Within r2SCAN+D3(BJ)-ATM, the (010) Cd₂Sr₃P₄ surface (C2/m) (8.6 Å film) is found to have a conduction band minimum below the vacuum level of 2.75 eV.
the (112̄0) Al₃InAs₄ surface (P3m1) (10.2 Å film) was studied in r²SCAN, where its conduction band minimum below the vacuum level equals 3.78 eV.
The (112̄0) facet of nickel trifluoride (NiF₃) (R3̄) (9.6 Å film) was studied in r²SCAN, where its conduction band minimum below the vacuum level equals 8.66 eV.
Within HSEsol, the (0001) facet of tin sesquiselenide (Sn₂Se₃) (R3̄c) (6.5 Å film) (remark: doubtful: this k-mesh is coarse for a metal) is found to have a conduction band minimum below the vacuum level of 4.33 eV.
Within PBEsol, the (11-20) surface of Ge4S2SeTe (R3m) (5.9 Å film) is found to have a conduction band minimum below the vacuum level of 4.24 eV.
The (100) surface of MgTl2SiTe4 (I-42m) (16.7 Å film) was studied in HISS, where its conduction band minimum below the vacuum level equals 4.68 eV.
An ultrathin sheet of BiSb₂GaTe₆ (P1) (1 layer) was studied in HSE06 (remark: doubtful: this k-mesh is coarse for a metal), where its conduction band minimum below the vacuum level equals 4.42 eV.
Within LDA, the (112̄0) facet of silver indium telluride (AgInTe₂) (P3m1) (9.1 Å film) is found to have a conduction band minimum below the vacuum level of 4.52 eV.
the (001) AlSc₃N₄ surface (Pmmn) (12.3 Å film) was studied in PBEsol, where its conduction band minimum below the vacuum level equals 2.89 eV.
The (100) surface of InAl4Sb5 (I-4) (9.8 Å film) was studied in HISS+SOC, where its conduction band minimum below the vacuum level equals 4.14 eV.
The (100) surface of HfVO4 (C2/m) (18.1 Å film) was studied in r2SCAN+rVV10, where its conduction band minimum below the vacuum level equals 4.08 eV.
the (010) CoAgF₄ surface (Cmmm) (7.2 Å film) was studied in r²SCAN (remark: not the ground state), where its conduction band minimum below the vacuum level equals 6.97 eV.
An ultrathin sheet of tin arsenide (SnAs) (R3m) (2 layers) was studied in rVV10, where its conduction band minimum below the vacuum level equals 4.68 eV.
the (100) MgBaS₂ surface (Pnma) (14.3 Å film) was studied in HSE06, where its conduction band minimum below the vacuum level equals 3.52 eV.
the (010) BiAgSrSe₃ surface (P2₁/m) (8.4 Å film) was studied in HISS+SOC, where its conduction band minimum below the vacuum level equals 4.05 eV.
The (010) surface of InAl2P2As (Cm) (10.0 Å film) was studied in r²SCAN, where its conduction band minimum below the vacuum level equals 4.29 eV.
Within BLYP+D3(BJ), the (110) CdMgRb₂F₆ surface (Fm3̄m) (11.9 Å film) is found to have a conduction band minimum below the vacuum level of 3.61 eV.
The (110) surface of SnSe (I4/mmm) (6.0 Å film) was studied in HSE06, where its conduction band minimum below the vacuum level equals 3.74 eV. Measurements on SnSe (orthorhombic (GeS-type, Pnma)) find an electron affinity of 4.03 eV ((100) face, photoemission plus optical absorption).
Within r2SCAN+D3(BJ), a sheet of InGaS2Se (Cmc21) (1 layer) is found to have a conduction band minimum below the vacuum level of 4.39 eV.
An ultrathin sheet of Bi₄Sb₂Se₄Te₅ (Cm) (1 layer) was studied in rVV10 (remark: doubtful), where its conduction band minimum below the vacuum level equals 4.83 eV.
the (112̄0) HgCd₂MgTe₄ surface (R3m) (4.6 Å film) was studied in r²SCAN, where its conduction band minimum below the vacuum level equals 3.31 eV.
The (010) surface of Sr2SbSnP (P21/m) (17.6 Å film) was studied in r²SCAN, where its conduction band minimum below the vacuum level equals 3.47 eV.
the (001) AuCsSe₃ surface (C2/c) (3.5 Å film) was studied in HSE06, where its conduction band minimum below the vacuum level equals 2.59 eV.
the (100) AlInCu₂Se₄ surface (I4̄2m) (14.2 Å film) was studied in PBEsol, where its conduction band minimum below the vacuum level equals 4.22 eV.
Within HSE06, the (112̄0) ZnHg₃Se₂Te₂ surface (R3m) (8.8 Å film) is found to have a conduction band minimum below the vacuum level of 4.12 eV.
the (112̄0) Ga₄InAs₂Sb₃ surface (R3m) (4.3 Å film) was studied in PBEsol, where its conduction band minimum below the vacuum level equals 3.85 eV.
Within r2SCAN+rVV10, the (110) M-yttrium tantalate surface (C2/c) (14.2 Å film) is found to have a conduction band minimum below the vacuum level of 1.06 eV.
Within PBEsol, the (11-20) surface of Cd2Zn3S2Se3 (R3m) (8.0 Å film) is found to have a conduction band minimum below the vacuum level of 4.06 eV.
Within HISS, the (010) Zn₂HgSSe₂ surface (Imm2) (4.0 Å film) is found to have a conduction band minimum below the vacuum level of 3.42 eV.
Within r²SCAN, the (100) Cs₄Cl₃Br surface (I4/mmm) (10.5 Å film) is found to have a conduction band minimum below the vacuum level of 0.80 eV.
An ultrathin sheet of phosphonium bromide (PH₄Br) (P4/nmm) (1 layer) was studied in rVV10, where its conduction band minimum below the vacuum level equals 2.26 eV.
the (112̄0) AlGaAsSb surface (R3m) (6.3 Å film) was studied in HSE03, where its conduction band minimum below the vacuum level equals 4.72 eV.